DFT results

When a Rh atom occupying a Ta lattice site (Rh_Ta) in Ta2O5 (tantalum pentoxide) (Cmmm, No. 65) (1/12 substitution) is calculated with DFT-HSE06, the theoretical largest E_g near the Fermi energy is 1.929 eV, the theoretical ε(lowest unoccupied) − ε(highest occupied) is 1.929 eV, the total spin magnetic moment of the cell is 2 μ_B and the largest atomic spin magnetic moment is 0.750 μ_B. In the lab, undoped Ta2O5 (phase not stated) shows a band gap of 4.0 eV. When Sc substituting for Sr in Ba2SrCl6 (Immm) (1 in 4) is calculated with DFT-PBEsol, the theoretical largest E_g near the Fermi energy is 4.297 eV and the theoretical ε(lowest unoccupied) − ε(highest occupied) is 0.000 eV. When orthorhombic germanium monosulfide is calculated with DFT-HSE06, the theoretical largest E_g near the Fermi energy is 1.694 eV and the theoretical ε(lowest unoccupied) − ε(highest occupied) is 1.694 eV. When it is measured, the band gap is 1.69 eV (orthorhombic layered, 80 K, optical absorption). When LaMnSbO6 (P312, No. 149) is calculated with DFT-HSE06, the theoretical largest E_g near the Fermi energy is 4.095 eV, the theoretical ε(lowest unoccupied) − ε(highest occupied) is 4.095 eV and the largest atomic spin magnetic moment is 2.761 μ_B. We ran DFT-HSE06 on Ga4Al3P3As4 (Cm, No. 8) and found that its theoretical largest E_g near the Fermi energy is 2.051 eV and its theoretical ε(lowest unoccupied) − ε(highest occupied) is 2.051 eV. When CsKZn2As2 (P-3m1) is calculated with DFT-r2SCAN, the theoretical largest E_g near the Fermi energy is 0.795 eV and the theoretical ε(lowest unoccupied) − ε(highest occupied) is 0.795 eV. We ran DFT-HSE06 on a Si atom occupying an Al lattice site (Si_Al) (site 1 of 2) in GaAl5P6 (P31m, No. 157) (1/15 substitution) and found that its theoretical largest E_g near the Fermi energy is 2.232 eV and its theoretical ε(lowest unoccupied) − ε(highest occupied) is 0.000 eV. When InSiTe3 (P-31m, No. 162) is calculated with r2SCAN+rVV10, the theoretical largest E_g near the Fermi energy is 0.649 eV and the theoretical ε(lowest unoccupied) − ε(highest occupied) is 0.649 eV. We ran DFT-PBEsol on the neutral Si self-interstitial (Si_i) in CuRhSiS4 (Imma, No. 74) (supercell size: 56 atoms) and found that its theoretical largest E_g near the Fermi energy is 0.572 eV and its theoretical ε(lowest unoccupied) − ε(highest occupied) is 0.142 eV. When ordered Ba0.25Sr0.75S (Cmmm, No. 65) is calculated with DFT-HSE06, the theoretical largest E_g near the Fermi energy is 3.330 eV and the theoretical ε(lowest unoccupied) − ε(highest occupied) is 3.330 eV. We ran DFT-r2SCAN on a Lu atom occupying a Ca lattice site (Lu_Ca) in matlockite-type calcium hydride chloride (1/8 substitution) and found that its theoretical largest E_g near the Fermi energy is 3.888 eV and its theoretical ε(lowest unoccupied) − ε(highest occupied) is 0.151 eV. When InMoO4F (C2/m, No. 12) is calculated with r2SCAN+D3(BJ) (remark: doubtful: it relaxed to a cell whose proportions differ from the given one's by over 8%), the theoretical largest E_g near the Fermi energy is 4.396 eV and the theoretical ε(lowest unoccupied) − ε(highest occupied) is 4.396 eV. We ran HSE12s+SOC on a Mg atom occupying a Cd lattice site (Mg_Cd) (site 4 of 6) in Cd6HgSe7 (R3m, No. 160) (1/18 substitution) and found that its theoretical largest E_g near the Fermi energy is 1.016 eV and its theoretical ε(lowest unoccupied) − ε(highest occupied) is 1.016 eV. We ran TASK on YTa3N6 (P21/m, No. 11) and found that its theoretical largest E_g near the Fermi energy is 1.159 eV and its theoretical ε(lowest unoccupied) − ε(highest occupied) is 1.159 eV. We ran DFT-HSE06 on a neutral Cd-on-La antisite in La3CdAlS7 (P63) (24-atom cell) (remark: doubtful: the run may have ended in a false, metastable or unconverged electronic or spin state) and found that its theoretical largest E_g near the Fermi energy is 2.855 eV. When a neutral Ag-on-Ti antisite in Ag3InTiSe4 (P-43m) (36-atom cell) is calculated with DFT-PBEsol, the theoretical largest E_g near the Fermi energy is 0.617 eV and the theoretical ε(lowest unoccupied) − ε(highest occupied) is 0.086 eV.